Computed values

Task: estimate the SCAN+rVV10 result for ZrNbCO (P4/mmm).
Answer: volume 12 Å3/atom

Experimentally, GeTe (Fm-3m) has a volume of 27.27 Å³/atom (diffraction).
Q: What does rVV10 give for GeTe (P3m1)?
A: The volume is 32 Å3/atom.

When CdTe (F-43m) is measured, the volume is 34.01 Å³/atom (diffraction).
Task: estimate the MN15 result for zinc-blende CdTe (F-43m).
Answer: volume 34 Å3/atom

Q: What does r²SCAN+rVV10 give for Zn4TeSeCl4 (C2/m)?
A: The volume is 22 Å3/atom.

Task: estimate the PBEsol result for YSc2Al2N5 (I4/mmm).
Answer: volume 11 Å3/atom

Q: What does LDA give for Rb3K3OTe2 (Fmm2)?
A: The volume is 32 Å3/atom.

Task: estimate the r²SCAN+D3(BJ)-ATM result for CsRbGeBr4 (I4mm) (-2% (110) biaxial strain).
Answer: volume 36 Å3/atom

Task: estimate the LDA result for Al3P2As (Imm2) (+0.8% (001) biaxial strain).
Answer: volume 21 Å3/atom